Computed values

BiNb2Ta2Se (space group Pmma, orthorhombic)
functional: DFT (r2SCAN)
volume: 21.6 Å³/atom

barium metastannate (BaSnO3) (space group R-3, rhombohedral)
functional: DFT (r2SCAN)
volume: 16.2 Å³/atom
lab value: BaSnO3 (Pm-3m): volume = 13.87 Å³/atom (diffraction)

Hg18GeS20 (space group P-42m, tetragonal)
functional: r²SCAN+rVV10
volume: 25.4 Å³/atom

LiCsO (space group P4/nmm, tetragonal)
functional: optB86b-vdW
volume: 17.7 Å³/atom

RhRuFe6 (space group Pmma, orthorhombic)
functional: DFT (r2SCAN)
volume: 12.3 Å³/atom

RhSc6Bi8Sr16TlO48 (space group P-1, triclinic)
functional: r²SCANh
volume: 13.7 Å³/atom

BiNaTe2 (space group Fd-3m, cubic)
functional: DFT (r2SCAN)
volume: 32.8 Å³/atom

TaSc4C3SBr (space group R3m, rhombohedral)
functional: DFT (r2SCAN)
volume: 14.8 Å³/atom

dipotassium ditungstate (K2W2O7) (space group Cmc2_1, orthorhombic)
functional: DFT (r2SCAN)
volume: 14.9 Å³/atom
lab value: K2W2O7 (P21/c): volume = 14.36 Å³/atom (diffraction)

NbTaN3 (space group Pmmn, orthorhombic)
functional: DFT (r2SCAN)
volume: 10.2 Å³/atom

Nb5Bi2Na7O21 (space group R3, rhombohedral)
functional: DFT (r2SCAN)
volume: 13.3 Å³/atom

Nd3WO6(BO3) (space group P63)
functional: DFT (r2SCAN)
volume: 13.0 Å³/atom

Ni3MgN (space group Pm-3m, cubic)
functional: DFT (r2SCAN)
volume: 10.8 Å³/atom

Ni2ScY (space group Amm2, orthorhombic)
functional: DFT (r2SCAN)
volume: 18.2 Å³/atom

Al2Cu2Si3P4Se4 (space group P-4, tetragonal)
functional: HSEsol
volume: 19.9 Å³/atom

Cu2HgSiSe3S (space group Cm)
functional: DFT (r2SCAN)
volume: 21.6 Å³/atom